Computed values

At the rVV10 level, alpha-Bi2Te3 (remark: without LO-TO splitting) shows a highest zone-center phonon of 133 cm⁻¹. When it is measured, the highest zone-centre phonon is 133 cm⁻¹ (rhombohedral, 300 K, Raman).
At the r²SCAN level, C5Sn3 (#160) (remark: without LO-TO splitting) shows a highest zone-center phonon of 954 cm⁻¹.
At the GGA-PBEsol level, Mg3CdSe4 (#65) (remark: without LO-TO splitting) shows a highest zone-center phonon of 299 cm⁻¹.
At the PET-OMAD-S (machine-learned potential) level, wurtzite InN (sheared by +1.5% between the [1-100] and [0001] axes) (remark: without LO-TO splitting) shows a highest zone-center phonon of 554 cm⁻¹. Measurements on InN (F-43m) find a highest zone-centre phonon of 457 cm⁻¹ (film, Raman scattering).
At the MACE-MPA-0 (machine-learned potential) level, PtGe (#198) (remark: without LO-TO splitting) shows a highest zone-center phonon of 159 cm⁻¹.
At the GGA-PBEsol level, Cd4SnSiO8 (I-4) (on the lattice of Zn4SnSiO8) (remark: without LO-TO splitting) shows a highest zone-center phonon of 876 cm⁻¹.
At the r²SCAN level, Zr5C (#166) (remark: without LO-TO splitting) shows a highest zone-center phonon of 574 cm⁻¹.
At the SevenNet-0 (machine-learned potential) level, Sn4SSe2Te (#10) (constrained to the Pb4SSe2Te lattice) (remark: without LO-TO splitting) shows a highest zone-center phonon of 165 cm⁻¹.
At the r²SCAN level, ZnCd3STe3 (R3m) (remark: without LO-TO splitting) shows a highest zone-center phonon of 269 cm⁻¹.
According to GGA-PBEsol, normal spinel Mg2TiO4 (remark: without LO-TO splitting) has a highest zone-center phonon of 763 cm⁻¹. As measured, Mg2TiO4 (alloy, Fd-3m) has a highest zone-centre phonon of 728 cm⁻¹ (Raman spectroscopy).
According to r²SCAN, TaZrMo4 (#216) (constrained to the HfZrMo4 lattice) (remark: without LO-TO splitting) has a highest zone-center phonon of 329 cm⁻¹.
At the r²SCAN level, MgBeZn4Se6 (#156) (remark: without LO-TO splitting) shows a highest zone-center phonon of 530 cm⁻¹.